Simulation summary

crystal  symmetry  system  observed  functional  result
Sn2GeSiO8  Cmmm  -  -  DFT-PBEsol  unit cell dimension a 6.362 Å; b lattice parameter 6.491 Å; c 6.021 Å; mass per unit volume 6.226 g/cm3; average nearest-neighbor distance 1.865 Å; d_min(Ge–first shell) 1.857 Å
AlGa3N4  Cm  +3% equibiaxial strain in (001)  AlGa3N4 (alloy, P63mc): band gap = 3.95 eV (film, 106 nm, 300 K, spectroscopic ellipsometry)  PBE0@PBE  calculated min. direct gap 3.509 eV